| Formula | Symmetry | Case | Theory | Remark | Result | measured |
|---|---|---|---|---|---|---|
| rhombohedral CdHfAs2 | No. 166 | in the MgHfAs2 lattice | SevenNet-l3i5 (machine-learned potential) | - | wavenumber of the lowest-lying optical phonon at the Brillouin zone centre (negative if imaginary) 67.76 cm⁻¹ | - |
| monoclinic Zr3SeS2H3Cl3 | No. 8 | - | MACE-MPA-0+D3(BJ) (machine-learned potential) | - | highest Γ-point phonon frequency of the simulation cell 1199 cm⁻¹; mixing energy relative to ZrSHCl and ZrSeHCl in the R3m structure -1.375 meV per atom | - |
| Ba2CoIn | R3m | - | GGA-PBEsol | - | atomic volume 37.3 A^3/atom | - |
| cubic FrCsAgInCl6 | No. 216 | - | r2SCAN+D3(BJ) | doubtful | hole effective mass mh* harmonically averaged over directions 0.708 m_0 | - |
| rhombohedral La2OSeF2 | No. 166 | - | r2SCAN+rVV10 | - | formation energy from the elements -3.80 eV per atom | - |
| orthorhombic LiBaN | No. 62 | - | r²SCAN | - | D_calc 4.733 g/cm3; average nearest-neighbor distance 2.279 Å; lattice parameter a 10.12 Å | - |
| spinel nickel germanate | - | under 8 GPa pressure | r2SCAN+rVV10 | - | atomic volume 9.5 A^3/atom | - |
| Li2Ga | Cmcm | -2% uniaxial strain along [010] | DFT-LDA | - | atomic volume 14.1 A^3/atom | unstrained Li2Ga (Cmcm): volume 15.83 Å³/atom (diffraction) |